Computed values

formula; symmetry; system; functional; result; measured
Fe4BiAs; Imma; -; r2SCAN meta-GGA; lowest Γ-point phonon frequency excluding acoustic modes (imaginary reported as negative) 74.85 1/cm; -
ScTiAuGa; P4mm, no. 99; -; r2SCAN meta-GGA; "density ρ 8.553 g cm⁻³; mean distance to the closest neighbouring atom 2.830 Å; lattice parameter a 3.019 Å; c 7.657 Å; mean distance d_avg of the 12 nearest atoms from the Au site 2.930 Å"; -
2H-BaNiO3; -; uniaxially strained by -1% along [0001]; r2SCAN+rVV10; volume 13 Å³ per atom; unstrained BaNiO3 (P63/mmc): volume 13.20 Å³/atom (diffraction)
AlSiP; R3m, no. 160; -; DFT (PBEsol); volume 20 Å³ per atom; -
LaAuGa6; P4/mmm, no. 123; under biaxial strain of +2% in the (100) plane, other dimensions fixed; r2SCAN meta-GGA; lowest Γ-point phonon frequency excluding acoustic modes (imaginary reported as negative) 49.69 1/cm; -
Rb3NbSeTe3; R3m, no. 160; ε_biax = -1.2% in the (0001) plane; GLLB-SC; theoretical bandgap 2.2 eV; -
La2Ni4ZnGe3; P-4m2, no. 115; -; r2SCAN meta-GGA; electronic density of states near the Fermi level (within about 0.2 eV) 0.629 states/eV per atom; -
H2AsPZrO6; P3, no. 143; -; DFT-LDA; "mean clamped-ion dielectric constant 3.503; static refractive index n(0) averaged over directions 1.872; double refraction (ne − no) -0.114"; -
ordered Sr0.5Ba0.5Br; R-3m, no. 166; -; r2SCAN-L; E_f -1.7 eV per atom; -
Y2RuNiZn; Imm2, no. 44; ε_biax = -2% in the (001) plane; MACE-MPA-0 (machine-learned potential); volume 19 Å³ per atom; -
kesterite Cu2ZnGeS4; I-4; +3% biaxial strain in the (100) plane, other dimensions held; HSE06 hybrid DFT; "mean distance to the closest neighbouring atom 2.312 Å; shortest bond length from S to its first coordination sphere 2.268 Å; longest S bond length in the first coordination shell 2.396 Å"; -
ZrPt5; Cmmm; -; rev-vdW-DF2; electronic density of states near the Fermi level (within about 0.2 eV) 0.750 states/eV per atom; -